Simulation summary

DFT (r2SCAN) predicts that In replacing Cd in ilmenite-type cadmium metastannate (1 in 8) has a lattice parameter a of 5.494 Å, a c of 14.97 Å, an average nearest-neighbor distance at the 6-coordinate dopant site of 2.243 Å and a ΔV_atom/V_atom of 0.338 %. DFT (r2SCAN) gives hexagonal Rh3Pt [No. 194] a lattice parameter a of 5.422 Å and a c of 4.451 Å. DFT (r2SCAN) predicts that Pt substituting for Ir in BaIrSnGe [P4/nmm] (1 in 8) has a lattice parameter a of 4.214 Å, a c of 12.17 Å, an average nearest-neighbor distance at the 4-coordinate dopant site of 2.512 Å and a ΔV_atom/V_atom of -0.124 %. DFT (r2SCAN) predicts that N replacing O in hexagonal La5Si3O [No. 193] (1 in 4) has a lattice parameter a of 8.946 Å, a c of 6.756 Å, an average nearest-neighbor distance at the 6-coordinate dopant site of 2.614 Å and a ΔV_atom/V_atom of 0.463 %. DFT (r2SCAN) predicts that Hf replacing Ga in wolframite-type gallium orthotantalate [No. 13] (25% Hf) has a lattice parameter a of 4.654 Å, a b of 5.621 Å, a c of 5.045 Å, an average nearest-neighbor distance at the 6-coordinate dopant site of 2.070 Å and a ΔV_atom/V_atom of 3.766 %. DFT-PBEsol predicts that vanadium replacing W (site 3 of 4) in trigonal Cr3W4CN6 [No. 156] (25% V) has a lattice parameter a of 2.777 Å, a c of 18.86 Å, an average nearest-neighbor distance at the 6-coordinate dopant site of 2.092 Å and a ΔV_atom/V_atom of -2.511 %. hybrid DFT (HSE06) predicts that Pt replacing Si in magnesium metasilicate ilmenite (1 in 8) has a lattice parameter a of 4.786 Å, a c of 13.60 Å, an average nearest-neighbor distance at the 6-coordinate dopant site of 1.975 Å and a ΔV_atom/V_atom of 2.910 %. DFT-PBEsol predicts that orthorhombic HoCoGe2 [No. 63] has a lattice parameter a of 4.110 Å, a b of 16.50 Å, a c of 4.062 Å, a density of 8.902 g/cc, an average nearest-neighbor distance of 2.472 Å and a min. internuclear distance of 2.237 Å. DFT (r2SCAN) predicts that P replacing Se in trigonal Hf6PtSe2 [No. 157] (1 in 12) has a lattice parameter a of 7.452 Å, a c of 3.631 Å, an average nearest-neighbor distance at the 9-coordinate dopant site of 2.793 Å and a ΔV_atom/V_atom of -0.321 %. DFT (r2SCAN) gives In substituting for Hg in Cd2HgZnTe4 [P-42m] (1 in 4) a lattice parameter a of 6.483 Å, a c of 6.456 Å, an average nearest-neighbor distance at the 4-coordinate dopant site of 2.905 Å and a ΔV_atom/V_atom of 1.192 %. In the lab, RbEuAsS3 (P21/c) shows a = 9.079, b = 8.367, c = 8.675 Å (single crystal, 100 K, single-crystal X-ray diffraction, on the paper's own axes). DFT-PBEsol gives monoclinic RbEuAsS3 [No. 14] a lattice parameter a of 9.045 Å, a b of 8.107 Å and a c of 8.623 Å. DFT (r2SCAN) gives Ta replacing vanadium (10-fold site) in orthorhombic VNi [No. 62] (1 in 16) a lattice parameter a of 9.599 Å, a b of 3.963 Å, a c of 5.011 Å, an average nearest-neighbor distance at the 10-coordinate dopant site of 2.566 Å and a ΔV_atom/V_atom of 1.388 %. DFT (r2SCAN) gives Pb replacing Al (site 6 of 6) in monoclinic Al6N2P3As [No. 8] (1 in 18) a lattice parameter a of 13.80 Å, a b of 3.640 Å, a c of 8.532 Å, a mean dopant–nearest-neighbour distance of 2.397 Å and a ΔV_atom/V_atom of 2.439 %. DFT-PBEsol gives TaW2Al [Immm] a lattice parameter a of 4.488 Å, a b of 4.492 Å, a c of 6.283 Å, a density of 15.09 g/cc, an average nearest-neighbor distance of 2.739 Å and a mean Ta–neighbor distance (8 nearest neighbors) of 2.740 Å. hybrid DFT (HSE06) gives Se replacing O (site 1 of 3) in monoclinic HfAsO4F [No. 12] (1 in 16) a lattice parameter a of 8.707 Å, a b of 6.655 Å, a c of 6.843 Å, a mean dopant–nearest-neighbour distance of 2.220 Å and a ΔV_atom/V_atom of 4.666 %. rev-vdW-DF2 gives P replacing Se (site 1 of 5) in trigonal W3MoS3Se5 [No. 156] (1 in 15) a lattice parameter a of 3.252 Å, a c of 25.43 Å, an average nearest-neighbor distance at the 3-coordinate dopant site of 2.434 Å and a ΔV_atom/V_atom of -0.748 %.